formula & symmetry & case & theory & calculated energy gap [eV] & experiment \\
\hline
hexagonal La$_5$Pb$_3$Br & P6$_3$/mcm, no. 193 & - & r²SCAN & 0.0 & - \\
trigonal Zn$_3$S$_2$Se & P3m1, no. 156 & at 3 gigapascals & HSE06@PBE & 2.9 & - \\
PdPtNi6 & P4/mmm & - & LAK & 0.0 & - \\
SnSSe & - & 2D sheet, biaxial strain ε$_∥$ = -1.2% & PBE+D3(BJ) & 0.8 & - \\
cubic SnSi$_3$C$_4$ & P-43m, no. 215 & under uniaxial strain of +0.8% in the [111] direction & GW (G0W0@PBE) & 2.4 & - \\
orthorhombic AgCuO & Cmme, no. 67 & +3.6% strain along the [001] axis, no transverse cell relaxation & rSCAN & 0.4 & - \\
monoclinic SiGe$_3$O$_8$ & C2, no. 5 & +2% strain along the [010] axis, no transverse cell relaxation & GGA-PBEsol & 3.7 & - \\
cubic TaMoW$_2$ & F-43m, no. 216 & fixed TaNbW$_2$ cell & DFT-LDA & 0.0 & - \\
tetragonal VOCl$_3$ & P4$_2$/mnm, no. 136 & at 1.5 gigapascals & HSEsol & 2.0 & - \\
tetragonal LaYAl$_2$O$_6$ & P4/mmm, no. 123 & - & GGA-PBEsol & 3.1 & - \\
beta-quartz SiO$_2$ & - & - & PBE+D3(BJ) & 5.7 & SiO2 (P3221): optical gap = 9.65 eV (low-loss EELS onset) \\
trigonal NaInB$_2$C$_2$ & P-3m1, no. 164 & - & GGA-PBE & 0.0 & - \\